With DFT-PBE, we obtain for Si11C in #6 (-1% biaxial strain parallel to (001)) an electronic density of states near the Fermi level (within about 0.4 eV) of 0.070 states/eV per atom, an energy difference ΔE with respect to the unstrained lattice of 2.663 meV atom⁻¹ and an average in-plane stress (tensile positive) of -2.255 GPa. Calculations on LiYV3O8 in #156 with PBE+U yield a ΔE_f of -2.8 eV/atom. Calculations on NaAg4Sb2 in #166 with DFT-PBEsol yield an atomic volume of 22 Å^3/atom. Calculations on SrSc2NbO6 in #155 with DFT-PBEsol (remark: without LO-TO splitting) yield a highest phonon wavenumber at q = 0 (without LO–TO splitting) of 733 cm-1. With DFT-PBEsol, we obtain for rock-salt strontium telluride a Voigt-Reuss-Hill Poisson ratio ν_VRH of 0.246, a longitudinal sound velocity v_l (polycrystalline) of 3.618 km s⁻¹, a transverse acoustic velocity v_T in polycrystalline form of 2.099 km s⁻¹ and a Debye temperature Θ_D from the average sound velocity of 209.7 K. With DFT (r2SCAN), we obtain for L21 Co2CrSi an electronic density of states near the Fermi level (within about 0.2 eV) of 0.453 states/eV per atom, an average Fermi velocity of 2.514 10⁵ m/s, a spin polarization P close to the Fermi level of 99.98 % and a max. atomic spin moment m_s of 2.046 Bohr magnetons. With PBE+D3(BJ), we obtain for gray selenium (Se) (-1.2% biaxial strain parallel to (10-10)) a calculated direct band gap of 0.607 eV. When unstrained Se (P3221) is measured, the smallest direct gap is 1.95 eV (at an unstated temperature). Calculations on LiLaIn6 in #123 with PBE+SOC yield an electronic density of states near the Fermi level (within about 0.2 eV) of 0.497 states/eV per atom. With PET-OMat-S (machine-learned potential), we obtain for ordered SnSe0.25Te0.75 in #123 (remark: without LO-TO splitting) a highest phonon wavenumber at q = 0 (without LO–TO splitting) of 116 cm-1. With PBE+D3(BJ), we obtain for NbMoS4 in #187 (-1.5% [11-20] uniaxial strain) a strain averaged over the two transverse directions of 0.275 %. With PBE0@PBE, we obtain for magnesium sulfide (MgS) in #186 a calculated bandgap of 5.2 eV. With MACE-MPA-0 (machine-learned potential), we obtain for cubic CsHgCl3 (-0.75% [110] uniaxial strain) (remark: without LO-TO splitting) a highest phonon wavenumber at q = 0 (without LO–TO splitting) of 191 cm-1. With DFT-PBEsol, we obtain for a sheet of Sn3Ge5S4Se4 (+2% biaxial strain in its plane) (remark: doubtful) an electron affinity χ of 4.0 eV. Calculations on Ag2ZnO4 in #141 with MACE-MPA-0 (machine-learned potential) yield an atomic volume of 14 Å^3/atom. Calculations on LaTiO2S in #123 with MACE-MPA-0 (machine-learned potential) yield a Hill shear modulus of 53.09 GPa, a Young's modulus (Voigt–Reuss–Hill average) of 142.5 GPa, an elastic modulus C11 of 262.2 GPa, an elastic modulus C12 of 160.3 GPa, an elastic modulus C13 of 76.82 GPa and an elastic modulus C33 of 225.1 GPa. With hybrid DFT (HSE06), we obtain for CdGe2SnO5 in #156 (lattice fixed to that of MgGe2SnO5) a calculated bandgap of 0.0 eV.